Simulation summary

r2SCAN+rVV10+SOC predicts that Hf3SSe9Zr2 in P3m1 has a calculated E_gap of 0.5 eV.
HISS predicts that AlAs2Ga5N4 in P3m1 (in the Ga5AlN4P2 lattice) has a calculated E_gap of 0.0 eV.
HSE06 predicts that Ca2AuCu3 in Cm (on the lattice of Ca2AuZn3) has a calculated E_gap of 0.0 eV.
LDA (VWN) predicts that Ge2Hf in Fddd (in the TiGe2 lattice) has a calculated E_gap of 0.0 eV. As measured, unstrained Ge2Hf (Cmcm) has a band gap of 0 eV (a metal, no gap).
HSE12 gives La6InAgZn4 in I4/mmm (+1.2% uniaxial strain along [001]) a calculated E_gap of 0.0 eV.
PBEsol gives As2FeIrRb in I-4m2 a calculated E_gap of 0.0 eV.
HSE06 gives AsGa3InSb3 in Pm a calculated E_gap of 0.6 eV.
HSE06 predicts that MgHgSi2P4 in I-4 has a calculated E_gap of 2.2 eV.
PBEsol gives O5Ta2 in Cmmm ((100) plane strained biaxially by +3.6%, remaining dimensions unchanged) a calculated E_gap of 2.1 eV. When O5Ta2 (phase not stated) is measured, the band gap is 4.0 eV (n-type).
evGW@r2SCAN predicts that La3S3SeTe2Tl3 in Cm has a calculated E_gap of 3.2 eV.
revM06 predicts that Al2GaN3 in Imm2 (under an applied pressure of 9 GPa) has a calculated E_gap of 6.4 eV. As measured, Al2GaN3 (alloy, P63mc) has a band gap of 4.87 eV (film, optical transmittance and reflectance).
r2SCAN gives ZrPtSe2Te2 in P3m1 (-0.75% uniaxial strain along [11-20]) a calculated E_gap of 0.0 eV.
SG4 predicts that Mg3Pt2In in P4/mmm has a calculated E_gap of 0.0 eV.
RS-DDH predicts that F6GaRbSn in P1 (in the RbSnAlF6 lattice) has a calculated E_gap of 7.5 eV.
r2SCAN predicts that CuTiW in P4/nmm (+2.4% biaxial strain parallel to (110)) has a calculated E_gap of 0.0 eV.
HISS predicts that AlMo4 in I4/m has a calculated E_gap of 0.0 eV.